Compound; Symmetry; System; measured; Theory; Remark; Result
In2AuSb3; Imm2, No. 44; (010) facet, 20.9-Å-thick slab; -; r²SCAN+rVV10; -; DOS within ~0.2 eV of EF 0.488 states/eV per atom
VSiC2; P3m1; neutral Si vacancy (site 1 of 2), 32-atom cell, from the pure elements; -; GGA-PBEsol; doubtful: it includes the strain energy of another functional's geometry; energy of formation 6.3 eV
Ti2NP; R-3m, No. 166; -; -; PET-OMAD-S (machine-learned potential); -; "elastic stiffness coefficient c44 123.3 GPa; Poisson's ratio (Voigt–Reuss–Hill average) 0.277; vL (polycrystal) 8.139 km s⁻¹; transverse wave speed cT in a polycrystalline solid 4.517 km s⁻¹; ΘD (elastic) 655.3 K"
NiAu; C2/m; (001) surface, 17.1 Å film; -; EAM (force field); -; surface formation energy 1.3 J/m2
CuPt-ordered InAs0.5Sb0.5; -; (11-20) facet, 4.5-Å-thick slab; -; WC; -; E_vac − E_VBM 4.9 eV
Al7AsSb6; R3m, No. 160; -; -; GGA-PBEsol; -; E_form -0.1 eV/atom
HfNbCN; P4/mmm, No. 123; -; -; GGA-PBE; -; "DOS within ~0.2 eV of EF 0.367 states/eV per atom; mean Fermi velocity ⟨vF⟩ 7.688 10⁵ m/s"
SnSi2O6; C2; -; -; DFT-LDA; -; direction-averaged hole mass mh (harmonic mean) 2.916 m₀
Ca2CuO3 (dicalcium cuprate); Immm, No. 71; (010) facet, 7.6-Å-thick slab; bulk Ca2CuO3 (Immm): band gap = 1.7 eV (electron spectroscopy); GGA-PBEsol; -; computed bandgap 0.6 eV
NaBO2 (sodium metaborate); P2_1/c, No. 14; -; NaBO2 (R-3c): formation enthalpy = -975.7 kJ/mol (298 K); SevenNet-l3i5 (machine-learned potential); -; E_form -2.2 eV/atom
LaYAl2O6; R32, No. 155; -; -; GGA-PBEsol; -; "average high-frequency dielectric constant 4.498; orientationally averaged refractive index in the long-wavelength limit 2.121; ne − no -0.038"
Th2CeO6; Immm; -; -; r²SCAN+D4; -; average volume per atom 14 Å^3/atom